Q: What does PBEsol give for a neutral O self-interstitial (Oᵢ) in tetragonal O₆Pb₂SnTi (I4mm, #107) (30-atom supercell)?
A: The net spin moment of the cell is 2 μB.

Q: What does PET-OMAD-S (machine-learned potential) give for Ge substituting for P in Ba3Zn3P2TeO14 (P321) (1 in 4)?
A: The substitution energy is 4.03 eV.

Task: estimate the EAM (force field) result for the (10-11) surface of AuAg (R-3m) (7.5 Å film).
Answer: surface energy 1.04 J/m²

Task: estimate the LDA result for the (111) surface of LaIn3 (Pm-3m) (5.4 Å film) (remark: doubtful: it includes the strain energy of another functional's geometry).
Answer: surface energy 0.88 J/m²

Q: What does MACE-MPA-0 (machine-learned potential) give for trigonal ordered Cd₀.₅Zn₀.₅S₀.₅Se₀.₅ (P3m1, #156)?
A: The volume is 25.0 Å³ per atom.

Q: What does MACE-MPA-0 (machine-learned potential) give for a 2D sheet of MoReS₃Se₃W?
A: The formation energy is -0.58 eV per atom.

Task: estimate the PBEsol result for a neutral Se vacancy in trigonal Se (P3221) (27-atom cell).
Answer: mean outward shift of the defect site's first shell of neighbours -0.147 Å and largest shift of a host atom 0.208 Å

Task: estimate the MACE-MPA-0 (machine-learned potential) result for tetragonal ordered Hf₀.₅Ti₀.₅O₂ (I4₁/a, #88) (remark: doubtful: the cell and its end members may not have kept one structure).
Answer: energy of mixing from HfO2 and TiO2 in the P42/nmc structure -62.08 meV/atom

Task: estimate the vdW-DF-C09 result for a Nb substitutional on Sn (Nb_Sn) (next to 2 S and 4 Se) in monoclinic SSeSn (C2/m, #12) (with 12.5% niobium) (remark: doubtful: the moment doesn't fit the electron count, so bands are partly filled on this k-mesh).
Answer: net spin moment of the cell 0.550 μB and largest spin moment on one atom 0.257 μB

Q: What does PBEsol give for the (11-20) face of rhombohedral dititanium nitride (R-3m, #166) (slab thickness = 7.5 Å)?
A: The mean distance to the nearest neighbour is 1.989 Å, the distance between the film's outermost nuclei is 5.911 Å and the shortest distance between two atoms is 1.922 Å.

Q: What does PBEsol give for the (001) face of rock-salt hafnium nitride (slab thickness = 9.1 Å)?
A: The density of states within about 0.2 eV of the Fermi level is 0.447 states/eV per atom.

Task: estimate the PBEsol result for a neutral P self-interstitial (Pᵢ) in tetragonal CsMn₂P₂ (I4/mmm, #139) (25-atom supercell) (remark: doubtful: the run may have ended in a false, metastable or unconverged electronic or spin state).
Answer: density of states within about 0.4 eV of the Fermi level 0.683 states/eV per atom, spin polarisation near the Fermi level -60.28 %, net spin moment of the cell 15.01 μB and largest spin moment on one atom 1.628 μB

Q: What does PBE+D4 give for the (110) surface of Li4BaN2 (I41/amd) (5.5 Å film)?
A: The calculated band gap is 0.00 eV.

Q: What does PBEsol give for a neutral Ge-on-W antisite defect (Ge_W) in tetragonal Ge₃W₂ (I4/mmm, #139) (25-atom supercell, Ge-rich conditions)?
A: The formation energy is 1.98 eV.

Task: estimate the HSE06@PBE result for a neutral Te vacancy (V_Te) (site 1 of 3) in monoclinic arsenic telluride (C2/m, #12) (30-atom supercell).
Answer: calculated widest gap near the Fermi level 0.430 eV
Experiment gives undoped As2Te3 (monoclinic, C2/m) a band gap of 1.0 eV (0 K).

Task: estimate the PET-OMat-S (machine-learned potential) result for the (101) surface of Th2Cu (I4/mcm) (8.9 Å film).
Answer: surface energy 1.06 J/m²

Task: estimate the PBE result for triclinic Ga₂S₂Te (P1, #1).
Answer: mean distance from Te to its 2 nearest neighbours 2.610 Å

Task: estimate the HSEsol result for the (100) face of orthorhombic F₄FeMg (Cmmm, #65) (slab thickness = 10.0 Å).
Answer: net magnetic moment 0.67 μB per atom

Task: estimate the r2SCAN result for a neutral C vacancy (V_C) (site 1 of 2) in monoclinic ordered Si₂.₅Ge₁.₅C (Cm, #8) (30-atom supercell).
Answer: density of states within about 0.4 eV of the Fermi level 0.161 states/eV per atom

Q: What does PBE give for MnP-type platinum silicide?
A: The lattice constant a is 5.660 Å, the lattice constant b is 3.624 Å, the lattice constant c is 5.996 Å, the density is 12.05 g/cm³, the mean distance to the nearest neighbour is 2.438 Å and the shortest distance between two atoms is 2.438 Å.
Measurements on it find a = 5.61, b = 3.6, c = 5.95 Å (powder, X-ray diffraction, on the paper's own axes) and a density of 12.394 g/cm³ (MnP type, X-ray density).

Task: estimate the PBEsol result for hexagonal iron palladium (P6₃/mmc, #194).
Answer: net magnetic moment 1.60 μB per atom
As measured, FePd (disordered fcc, Fm-3m) has a saturation moment per atom of 1.5 μB (298 K, atomically disordered).

Task: estimate the PBE result for the (100) surface of TaNiAl2 (I-4m2) (3.8 Å film) (remark: doubtful).
Answer: density of states within about 0.2 eV of the Fermi level 0.539 states/eV per atom

Task: estimate the LDA result for orthorhombic ordered W₀.₇₅Mo₀.₂₅ (Cmmm, #65).
Answer: volume 15.4 Å³ per atom

Task: estimate the rev-vdW-DF2 result for an As substitutional on Te (As_Te) (next to 3 W) in monoclinic NbSe₃TeW (Pm, #6) (on 1 of 4 sublattice sites).
Answer: density of states within about 0.4 eV of the Fermi level 0.533 states/eV per atom